Calculated properties

Crystal  Symmetry  Case  Method  Remark  Result  observed
Li6NBr3  Fm-3m  at 16 GPa  GW (G₀W₀@PBE)  -  calculated bandgap energy 3.7 eV  -
MnP-type PtGe  Pnma  -1% uniaxial strain along [010]  DFT-PBE  -  DOS near E$_{F}$ (about ±0.2 eV) 0.260 states/eV per atom; strain energy E$_{s}$ 0.603 meV atom⁻¹; axial stress under uniaxial loading (tensile positive) -1.088 GPa  -
NiPdPtFe  #160  biaxially strained by +1% in the (10-10) plane  EAM (force field)  -  atomic volume 13 Å³ per atom  -
AsNbS4  I-4  on the lattice of SbNbS4  PBE+D3(BJ)  -  calculated bandgap energy 0.5 eV  -
ordered HfGe$_{0.5}$Si$_{1.5}$  #5  -  DFT-r2SCAN  -  DOS near E$_{F}$ (about ±0.2 eV) 0.281 states/eV per atom  -
PbGeO$_{3}$  #221  uniaxial strain ε = +2% along [001]  SCAN  -  strain energy E$_{s}$ 3.069 meV atom⁻¹; axial stress under uniaxial loading (tensile positive) 4.419 GPa  -
ZnCaGeSb$_{2}$  #187  -  DFT-r2SCAN  -  formation energy -0.3 eV per atom  -
C15 Zn$_{2}$Mg  #227  biaxially strained by -3% in the (001) plane  DFT-r2SCAN  -  DOS near E$_{F}$ (about ±0.2 eV) 0.224 states/eV per atom; average in-plane normal stress (+ tensile, − compressive) -4.780 GPa  -
CsNaF2  R-3m  +1% biaxial strain in the (0001) plane  PET-OMAD-S+D3(BJ) (machine-learned potential)  -  strain energy E$_{s}$ 0.714 meV atom⁻¹; average in-plane normal stress (+ tensile, − compressive) 0.604 GPa  -
Ge6SSe2Te3  C2/m  at 3 GPa  mBJ  -  calculated bandgap energy 0.3 eV  -
AlBiO$_{3}$  #160  -3% biaxial strain in (0001), no Poisson relaxation  HSE06@PBE  -  calculated bandgap energy 3.9 eV  -
wurtzite GaN  -  fixed AlN cell  GW (G₀W₀@PBE)  -  calculated bandgap energy 3.9 eV  unstrained GaN (wurtzite, P63mc): band gap 3.5 eV
Zr$_{2}$PbBaO$_{6}$  #38  external pressure of 9 GPa  DFT-PBEsol  -  atomic volume 14 Å³ per atom  -
AlB$_{2}$N$_{3}$  #42  external pressure of 1.5 GPa  DFT (LDA)  -  calculated bandgap energy 2.0 eV  -
beta-MgCl$_{2}$  #164  -  PBE+D3(BJ)  -  cell parameter a 3.616 Å; c-axis length 5.848 Å; ρ 2.388 g/cc; mean nearest-neighbor separation 2.500 Å; shortest interatomic distance involving Mg 2.500 Å  a = 3.641, c = 5.927 Å (diffraction); MgCl2 (hexagonal, R-3m): density 2320 kg/m³ (298 K)
Al$_{2}$LiNaO$_{4}$  #20  -  MACE-MPA-0 (machine-learned potential)  -  formation energy -2.8 eV per atom  -
La4Se3S2O2  Amm2  -  DFT-PBE  -  average electron effective mass 0.42 m_e  -
Ti$_{2}$ZrHfO$_{8}$  #82  +2.4% biaxial strain in (001), no Poisson relaxation  DFT (LDA)  -  calculated E$_{g}$^dir 2.979 eV  -
wurtzite MgTe  P63mc  -  PET-MAD-S 1.6+D3(BJ) (machine-learned potential)  -  atomic volume 33 Å³ per atom  volume 32.42 Å³/atom (diffraction)
Al$_{5}$Sn  #12  -  DFT-PBEsol  -  formation energy 0.1 eV per atom  -
LuLaCO  #160  uniaxial strain ε = +3% along [0001]  DFT-PBE  without LO-TO splitting  maximum zone-center phonon frequency (no LO-TO splitting) 532 cm-1  -
ordered Cd$_{0.75}$Hg$_{0.25}$Te  #160  -  r2SCAN0  -  calculated bandgap energy 1.7 eV  Cd0.75Hg0.25Te (alloy, F-43m): optical gap 1.03 eV (film, electrodeposited, annealed at 300 C, optical absorption)
ZrW$_{2}$S$_{6}$  #156  -1.5% biaxial strain in (0001), no Poisson relaxation  DFT (LDA)  -  calculated bandgap energy 0.0 eV  -
ordered Si$_{0.5}$Ge$_{0.5}$O$_{2}$  #65  -  DFT-PBE  -  calculated bandgap energy 2.9 eV  -